| formula | space group | system | functional | remark | magnetization M [Bohr magnetons per atom] | experiment |
|---|---|---|---|---|---|---|
| ZrCu2In | - | film with its surfaces parallel to the (110) planes, approx. thickness 9 Å, Co instead of the outermost Cu | GGA-PBEsol | doubtful | 0.03 | - |
| Ni5Ge | Cmme | (110) surface, 6.0 Å film | GGA-PBEsol | - | 0.24 | - |
| CoAg3Cu2 | P3m1 | - | DFT-LDA | - | 0.00 | - |
| PuPd2Si2 | I4/mmm | - | r²SCAN | not the ground state | 1.02 | - |
| tetragonal Pt8Ni | I4/mmm, #139 | (100)-oriented surface, 8.2 Å slab | GAM | doubtful | 0.41 | - |
| Ba2SrIrO6 | C2/m | - | GGA-PBEsol | - | 0.29 | - |
| rhombohedral MnHfF6 | R-3, #148 | - | HISS | - | 0.62 | - |
| double perovskite La2NiTiO6 | - | (010)-oriented surface, 11.1 Å slab | WC | - | 0.20 | - |
| monoclinic Mn2TiS4 | Cm, #8 | (010)-oriented surface, 6.4 Å slab | HSE | - | 1.29 | - |
| trigonal LaNiO6I | P312, #149 | (11-20)-oriented surface, 7.8 Å slab | HSE | - | 0.07 | - |
| VCo2Ge | I4/mmm | - | r²SCAN+rVV10 | - | 0.75 | - |
| K2MnReF12 | R-3m | - | MS-PBEl | - | 0.25 | - |
| orthorhombic yttrium nickelate (YNiO3) | Pnma, #62 | (001)-oriented surface, 10.3 Å slab | HSE | - | 0.20 | - |
| MnCu2Zn6 | C2/m | - | HSE | not the ground state | 0.46 | - |
| NiFe | - | film with its surfaces parallel to the (110) planes, thickness ≈ 9 Å, indexed as {100} in the underlying cubic cell | vdW-DF-cx | - | 1.67 | - |
| Fe4Co3 | R-3m | (0001) surface, 11.3 Å film | BEEF-vdW | - | 2.33 | - |
| La3Co3Sb | P63/m | (0001) surface, 10.6 Å film | GGA-PBEsol | - | 0.00 | - |
| monoclinic Mn2SnS6 | C2/m, #12 | free-standing 2D crystal, 1-layer | HISS | - | 0.67 | - |
| monoclinic V3Se4 | C2/m, #12 | - | MS-PBEl | - | 0.63 | - |
| CrRh2Te4 | C2/m | (110) surface, 3.8 Å film | GGA-PBEsol | - | 0.37 | - |
| orthorhombic URh2B2C | Fmmm, #69 | - | MGGAC | - | 0.38 | - |
| BaSrCuSi2O7 | P21 | - | DFT-LDA | - | 0.08 | - |
| cubic BaPbFeNbO6 | F-43m, #216 | - | PBEsol+SOC | - | 0.49 | - |
| MnSeTe | P3m1 | sheet, 2 layers | HSE | - | 1.02 | - |
| MnCo2Ge | Cmmm | - | r²SCAN | - | 1.25 | MnCo2Ge (L21 Heusler, Fm-3m): saturation moment per atom = 1.246 μB (5 K, SQUID magnetometry) |
| tetragonal Fe5CoRh2 | I4/mmm, #139 | - | GGA-PBEsol | - | 2.23 | - |
| tetragonal MnSn4Te5 | I4, #79 | (110)-oriented surface, 20.7 Å slab | GGA-PBEsol | not the ground state | 0.50 | - |
| orthorhombic DyY2PdIn5 | Amm2, #38 | - | r²SCAN | - | 0.51 | - |
| monoclinic CrRu2 | C2/m, #12 | (001)-oriented surface, 12.0 Å slab | GGA-PBEsol | - | 0.23 | - |
| rhombohedral W6Fe7 | R-3m, #166 | - | r²SCAN | - | 1.15 | - |
| hexagonal TaFeGe | P6_3mc, #186 | (11-20)-oriented surface, 8.1 Å slab | r²SCAN | - | 0.70 | - |
| TiMn2Pt3 | Cmmm | - | DFT-LDA | not the ground state | 1.13 | - |